Simulation summary

tetragonal Cd₃Cl₄F₂ [I4/mmm]
functional: optB88-vdW
calculated energy gap: 2.5 eV

monoclinic Ge₂NiPd [P2₁/m]
functional: PBE
unit-cell edge length a: 5.609 Å
lattice parameter b: 3.552 Å
c: 6.103 Å
density: 8.477 g cm⁻³
⟨dNN⟩: 2.421 Å
∠(a, c) of the conventional cell: 90.27 degrees

trigonal MoN₂V [P3̄m1], titanium replacing molybdenum (Ti_Mo) (site 2 of 2), 1/8 substitution
functional: AM05
density of electronic states g(E) within roughly 0.4 eV on either side of the Fermi level: 0.442 states/eV per atom

AlN [F-43m], (110) surface, 7.8 Å film
functional: HSE06@PBE
conduction band minimum below the vacuum level: 2.7 eV
lab value: AlN (phase not stated): electron affinity = 1.9 eV (clean surface, approximate)

low cristobalite (silicon dioxide), (001)-oriented surface, t_film = 5.3 Å
functional: HSE06@PBE
VBM depth below vacuum: 9.4 eV
lab value: SiO2 (amorphous): ionisation energy = 9.4 eV

4H-SiC [P63mc], In substituting for Si (site 2 of 2), 1 in 16
functional: PBEsol
calculated largest spacing between adjacent energy levels near the Fermi level: 1.587 eV
calculated energy gap between occupied and unoccupied states: 0.000 eV
lab value: undoped SiC (4H, P63mc): band gap = 3.26 eV (below 5 K)

rhombohedral In₄NP₃(112̄0) surface [R3m], t_film = 10.2 Å
functional: PBEsol
conduction band minimum below the vacuum level: 4.5 eV

hexagonal boron nitride [P6̄m2]
functional: LDA
calculated energy gap: 4.2 eV
lab value: optical gap = 6.04 eV (deep-UV cryogenic micro-photoluminescence of the exciton)

IrPdGe [P4/nmm], neutral Ir vacancy, 24-atom cell
functional: PBEsol
density of electronic states g(E) within roughly 0.4 eV on either side of the Fermi level: 0.646 states/eV per atom

tetragonal AsSiTa [P4/nmm], germanium replacing silicon (GeSi), 1/8 substitution
functional: PBE
remark: doubtful: it includes the strain energy of another functional's geometry
substitutional energy: 0.5 eV

In2Ga2AlAs5 [R3m], (11-20) surface, 4.2 Å film
functional: PBE
calculated direct band gap: 1.758 eV

alpha-tin(001) surface, 11.6 Å slab, dangling bonds saturated with H
functional: r2SCAN+SOC
remark: doubtful: it includes the strain energy of another functional's geometry
surface energy referenced to the bulk and molecular H₂: 0.676 J/m²

cubic Hf₂N₄Zr [Fd3̄m]
functional: PBEsol
atomic volume: 13 Å³ per atom

MgAl2H8 [P-3m1], sheet, 1 layer
functional: HSE06
VBM depth below vacuum: 8.7 eV

AlB2-type TiB2 [P6/mmm], neutral Ti vacancy, 24-atom cell, B-rich
functional: LDA
remark: doubtful: it includes the strain energy of another functional's geometry
formation energy E_f: 2.8 eV

orthorhombic MoPt₂(001) surface [Immm], t_film = 4.1 Å
functional: PBEsol
workfunction: 5.7 eV